DFT results

When MgMnOS (Cm, monoclinic) (+3.6% uniaxial strain along [100]) is calculated with DFT-PBE, the distance from manganese to the furthest atom in its first coordination sphere is 2.420 angstrom and the mean transverse strain ε_trans is -0.803 %.
When HfTiGe2 (R-3m) is calculated with PET-OMat-S (machine-learned potential), the formation enthalpy is -0.53 eV per atom.
When GeNbCSn (Pmm2, orthorhombic) is calculated with PET-OMat-S (machine-learned potential) (remark: doubtful: it relaxed to a cell whose proportions differ from the given one's by over 8%), the formation enthalpy is 0.49 eV per atom.
We ran DFT-PBE on vanadium tungsten molybdenum silicide (VW2MoSi8) (P2/m, monoclinic) (-2% biaxial strain in the (010) plane) and found that its mean atomic volume is 13.1 Å^3/atom.
Experiment gives unstrained GaAs (F-43m) a highest zone-centre phonon of 269.1 cm⁻¹ (polycrystal, 295 K, micro-Raman). When gallium arsenide (GaAs) (-3% biaxial strain in the (001) plane, other dimensions held) is calculated with DFT-PBEsol (remark: without LO-TO splitting), the top zone-centre optical mode is 289 cm^-1.
When Cd3SeTe2 (P3m1, trigonal) is calculated with DFT-PBE, the elastic stiffness coefficient c33 is 63.71 GPa, the elastic stiffness coefficient c44 is 11.94 GPa, the polycrystalline Poisson's ratio ν (Hill average) is 0.337, the longitudinal acoustic velocity (polycrystalline average) is 3.199 km s⁻¹, the isotropic aggregate V_S is 1.585 km s⁻¹ and the θ_D from elastic constants is 163.5 K.
We ran r2SCAN+D3(BJ) on Ga3InBi4 intermetallic (Cm, monoclinic) (remark: doubtful) and found that its mean density of states in a window of roughly ±0.2 eV centred on E_F is 0.052 states/eV per atom.
We ran DFT-r2SCAN on TaSiC2 (Pm, monoclinic) and found that its mean atomic volume is 12.3 Å^3/atom.